Computed values

According to MACE-MPA-0 (machine-learned potential), trigonal AlSnO₃ (space group P3̄1m, no. 162) has a volume of 14.2 Å³ per atom.
According to r2SCAN, hexagonal FeNiSb (space group P6̄2m, no. 189) (remark: not the ground state) has a volume of 15.4 Å³ per atom.
According to PBEsol, tetragonal BaCa₃Se₄ (space group P4/mmm, no. 123) (pressure: 2 GPa) has a volume of 27.2 Å³ per atom.
Experiment gives Li2O (Fm-3m) a volume of 8.22 Å³/atom (diffraction). According to HSE06, tetragonal lithium oxide (space group P4₂/mnm, no. 136) has a volume of 9.3 Å³ per atom.